Simulation summary

HSE gives CuV$_2$Te$_4$ (C2/m) a formation enthalpy of -0.55 eV per atom.
HSE gives YPd$_2$Ge$_2$ (I4/mmm) (uniaxially strained by +1% along [100]) a lowest zone-center optical phonon frequency (negative if imaginary) of 77.36 cm^-1.
GGA-PBEsol predicts that hexagonal diamond Si (-3% biaxial strain parallel to (10$\bar{1}$0)) has an average volume per atom of 19.2 Å³ per atom. When unstrained Si (Fd-3m) is measured, the volume is 20.02 Å³/atom (298 K, diffraction).
TPSSh gives LiSr$_2$CuSb$_2$ (P$\bar{6}$m2) a calculated minimum direct energy gap of 1.280 eV.